Simulation summary

HSE06 hybrid DFT gives Ba2 O7 P2 (No. 12) a calculated band gap of 6.49 eV.
HISS predicts that Mo3Pt5 (Pmm2) has a calculated band gap of 0.00 eV.
HSE06 hybrid DFT predicts that Mg2SnSiN4 (I-4) has a calculated band gap of 3.50 eV.
HSE06+D3 predicts that At2 Cl1 La1 (No. 160) (+2% (0001) biaxial strain) has a calculated band gap of 2.81 eV.
r2SCAN meta-GGA predicts that Lu1 N3 W1 (No. 12) has a calculated band gap of 0.79 eV.
r2SCAN meta-GGA gives K5AgO2Se (P4/mmm) (+2% uniaxial strain along [001]) a calculated band gap of 1.88 eV.
DFT (PBEsol) gives Y2Cr2C3 (C2/m) (+2% biaxial strain in the (001) plane, other dimensions held) a calculated band gap of 0.00 eV.
HSE06 hybrid DFT predicts that CaLaGaGe (Amm2) has a calculated band gap of 0.00 eV.
HSE06 hybrid DFT gives alpha-SnSe a calculated band gap of 1.11 eV. In the lab, it shows a band gap of 0.96 eV (orthorhombic alpha-SnSe, single crystal, 300 K).
HSE06 hybrid DFT predicts that C3 Sc1 Tl3 (No. 194) has a calculated band gap of 0.00 eV.
HSE06 hybrid DFT gives Zr3AlO (Cmcm) a calculated band gap of 0.00 eV.
DSH gives MgSiO3 orthopyroxene (applied [010]–[001] shear of +3%) a calculated band gap of 8.79 eV. In the lab, unstrained MgSiO3 (enstatite, Pbca) shows a band gap of 8.8 eV (300 K, normal-incidence specular reflectance).
HSE06 hybrid DFT predicts that C3 Ge3 Si4 Sn2 (No. 25) (+1% (010) biaxial strain) has a calculated band gap of 0.39 eV.
HISS predicts that Ca1 In1 Sn1 (No. 194) (pressure: 0.5 GPa) has a calculated band gap of 0.00 eV.
DD-r²SCANH gives Al1 C4 Cs2 In1 O12 (No. 2) (lattice fixed to that of Cs2AlGaC4O12) a calculated band gap of 8.11 eV.
r2SCAN meta-GGA predicts that Al1 O2 S1 Y1 (No. 99) (-3.6% (001) biaxial strain) has a calculated band gap of 3.87 eV.